First-principles data

At the PBEsol level, intermetallic ZrAgCd$_2$ (P4/mmm) (constrained to the ZrAgIn$_2$ lattice) shows a basal-plane ρλ of 10.31 10⁻¹⁶ Ω m² and a c-axis resistivity–mean free path product of 9.867 10⁻¹⁶ Ω m². According to r2SCAN, intermetallic MgLaGa$_2$ (P4/mmm) (remark: doubtful) has a lowest zone-centre optic mode frequency (negative when imaginary) of 34.42 cm⁻¹. According to PET-OMAD-S (machine-learned potential), Cs2AuH5 (I4mm) has a cell volume per atom of 22.1 Å^3/atom. At the mBJ level, YSc2AlN4 (Pmmm) shows a conduction-band effective mass of 0.38 m0. According to PBEsol, intermetallic Au$_4$Ag$_2$ZnCd (I4/mmm) (uniaxial strain ε = +2% along [110]) has a cell volume per atom of 16.8 Å^3/atom. According to r2SCAN, the barium cadmium gallium oxide Ba$_2$CdGa$_2$O$_6$ (C2/m) has a calculated bandgap of 2.29 eV. At the HSE06+D3(BJ) level, ordered P$_2$Se$_{0.75}$S$_{0.25}$ (P1) shows a calculated bandgap of 0.60 eV. According to r2SCAN, wolframite-type nickel molybdate (uniaxial strain ε = -2.4% along [100]) (remark: not the ground state) has a calculated bandgap of 1.27 eV. In experiments on unstrained NiMoO4 (P2/c), the band gap is 1.7 eV (polycrystal, 295 K, optical reflectance edge). According to HISS, La$_2$HfZrN$_2$O$_4$ (C2) (remark: doubtful: it includes the strain energy of another functional's geometry) has a mixing energy relative to LaHfNO$_2$ and LaZrNO$_2$ in the I212121 structure of -0.033 meV atom⁻¹. According to PBEsol, intermetallic SrCu$_3$Zn$_2$ (P6/mmm) has an elastic constant C$_{33}$ of 147.5 GPa, an elastic constant C$_{44}$ of 41.71 GPa, a direction-averaged ω$_p$ of 6.472 eV, an intraband plasma frequency ω$_p$ (E ∥ ab) of 5.401 eV, an ω$_p$ ∥ c of 8.204 eV and a direction-averaged ρλ of 10.53 10⁻¹⁶ Ω m². According to r2SCAN, the copper zirconium telluride Cu$_4$ZrTe$_4$ (I$\bar{4}$2m) has a lowest zone-centre optic mode frequency (negative when imaginary) of 62.96 cm⁻¹. At the LDA level, Hf2Ta2CN2 (Imm2) shows a density of states N(E) averaged over approximately E$_F$ ± 0.2 eV of 0.360 states/eV per atom. According to r2SCAN, In$_4$N$_2$PSb (P3m1) ((0001)-plane biaxial strain: -3%) (remark: doubtful) has a strain energy per atom of 14.71 meV atom⁻¹. At the r²SCAN+rVV10 level, NaCl-type calcium telluride (pressurized to 1.5 GPa) shows a calculated bandgap of 1.80 eV. Experiment gives CaTe (Fm-3m) at ambient pressure an optical gap of 4.1 eV. According to r2SCAN, intermetallic Ni$_2$CuZn$_5$ (I4/mmm) has a formation enthalpy of -0.16 eV/atom. At the LDA level, In3Ga2P4Sb (Cm) (+1.5% shear strain between [100] and [010]) shows a calculated bandgap of 0.39 eV.